DFT results

crystal	space group	system	expt.	functional	remark	result
CoTi	Pm-3m, #221	-	-	r²SCAN	without LO-TO splitting	highest-frequency Γ mode without LO–TO splitting 243 cm^-1
MgZnO2	R-3m, #166	-3% uniaxial strain along [0001], other dimensions held	Mg0.5Zn0.5O (alloy): band gap = 4.5 eV (film, metastable solid solution)	HSE06@PBE	-	calculated band gap 4.74 eV
CoZnO3	R-3	+0.5% uniaxial strain along [0001]	-	MACE-MPA-0 (machine-learned potential)	-	E_strain 0.130 meV/atom; stress along the uniaxial loading direction (positive for tension) 0.854 GPa
hcp Mg	-	-	volume = 23.79 Å³/atom (diffraction)	r²SCAN+rVV10	-	atomic volume 22.3 Å3/atom
MgSn5O6	Cm, #8	+1.6% uniaxial strain along [010]	-	r²SCAN	-	calculated band gap 1.18 eV
Sc2AgGeN4	P-6m2, #187	+1.5% shear strain between [0001] and [11-20]	-	GGA-PBEsol	doubtful	average DOS within approximately ±0.2 eV of the Fermi level 0.202 states/eV per atom
WMoN2	P3m1	at 4 GPa	-	GGA-PBEsol	-	volumetric strain -0.996 %
CuNi2O3	I4/mmm	-	-	SevenNet-0 (machine-learned potential)	-	atomic volume 9.3 Å3/atom
Ti2N2O	Cmc2_1, #36	-	-	AM05+U	-	electron effective mass m* 0.94 m_0
Ba2ScNbO6	P4/mmm, #123	-0.5% uniaxial strain along [110]	-	SevenNet-0 (machine-learned potential)	-	E_strain 0.245 meV/atom; stress along the uniaxial loading direction (positive for tension) -1.075 GPa
Ge3Si	R3m, #160	-	-	GFN1-xTB (tight binding)	-	lowest zone-centre optic mode frequency (negative when imaginary) 57.33 cm^-1
Mo2SSe2Te	P3m1, #156	at 4 GPa	-	PBE0	-	calculated minimum direct band gap 2.122 eV
LiCdAuSn	F-43m, #216	on the lattice of LiInAuSn	-	GGA-PBEsol	doubtful	mean carrier speed at the Fermi energy 9.799 10⁵ m/s
NiAs-type TiSb	P63/mmc	-	a = 4.07, c = 6.306 Å (NiAs type)	GGA-PBE	-	crystallographic density Dx 6.371 g/cc; mean nearest-neighbour distance 2.809 Å; unit-cell edge length a 4.051 Å; cell parameter along the c axis 6.222 Å; ⟨dNN⟩ (Ti site, 8-fold coordination) 2.884 Å
La2NiIn5Ga5	I-4m2, #119	-0.8% biaxial strain in the (001) plane	-	WC	-	average DOS within approximately ±0.4 eV of the Fermi level 0.386 states/eV per atom
PdSi	P63/mmc	-	-	GGA-PBE	-	bulk modulus K 147 GPa